Formula & Symmetry & System & Theory & Calculated electronic band gap [eV] & experiment \\
\hline
Ru$_{4}$Co$_{5}$ & I4/mmm & - & HSEsol & 0.0 & - \\
Ba$_{2}$MgF$_{6}$ & - & film with its surfaces parallel to the (100) planes, roughly 8 angstroms thick, using the ordered phase's crystallographic axes, outermost fluorine atoms replaced by hydrogen & HSE06 & 4.3 & - \\
BaNiRuGe$_{2}$ & I$\bar{4}$m2 & (1 0 0) surface plane, 6.1 Å thick & HSE06 & 0.0 & - \\
MgSc$_{2}$Sn$_{2}$ & P4/mbm & (1 0 0) surface plane, 11.1 Å thick & v2-sregTM & 0.0 & - \\
Sr2Pt2Al3 & C2/m & (001) surface, 19.4 Å film & BEEF-vdW & 0.0 & - \\
YNi$_{4}$Si & Cmmm & - & SG4 & 0.0 & - \\
Ga5N3S3 & Pmm2 & - & MS2 & 0.0 & - \\
Co3Ni & I4/mmm & (100) surface, 7.0 Å film & BLYP & 0.0 & - \\
PdAg$_{2}$ & Pnma & - & HSE06 & 0.0 & - \\
LaCuS$_{2}$ & P3m1 & (11$\bar{2}$0) surface plane, 6.1 Å thick & HSE12 & 2.6 & - \\
RhCu$_{4}$Al$_{5}$ & P4/m & - & HSE06 & 0.0 & - \\
Li$_{2}$AgAsS$_{4}$ & I$\bar{4}$2m & - & MVS & 1.9 & - \\
Ba8Pt3Pd2 & C2/m & (110) surface, 15.3 Å film & r2SCAN+rVV10+SOC & 0.0 & - \\
zircon-type DyVO$_{4}$ & - & (1 1 0) surface plane, 5.0 Å thick & HSEsol & 4.5 & bulk DyVO4 (I41/amd): band gap 3.72 eV (powder, diffuse reflectance) \\
WSTe & Imm2 & 2D form, number of layers: 2 & HSE06+D3(BJ) & 1.5 & - \\
Sn$_{2}$Se$_{3}$ & R$\bar{3}$c & (0001) surface plane, 9.7 Å thick & r2SCAN+D3(BJ) & 0.0 & - \\
AlZrTaO6 & P42nm & (100) surface, 9.3 Å film & HSE06 & 4.8 & - \\
LaScNi$_{2}$Sn$_{2}$ & P$\bar{3}$m1 & (10$\bar{1}$0) surface plane, 3.8 Å thick & PBEsol+DMFT & 0.0 & - \\
Ga$_{2}$PSb & - & film with its surfaces parallel to the (010) planes, approximately 7 Å in thickness, {11-20}-oriented with respect to the parent hexagonal axes & PBEsol+D3(BJ) & 0.0 & - \\
ZnSeF & C2 & (1 0 0) surface plane, 10.2 Å thick & HSEsol & 2.2 & - \\
Al2NAs & Pmn21 & - & PBEsol & 0.0 & - \\
TaGe & F$\bar{4}$3m & - & HSE06 & 0.0 & - \\
PbAl$_{2}$ZrO$_{6}$ & P$\bar{3}$m1 & (10$\bar{1}$0) surface plane, 11.9 Å thick & HSE06 & 3.1 & - \\
Ga2PAs & - & (0001) film, about 13 Å thick & HSE06 & 0.0 & - \\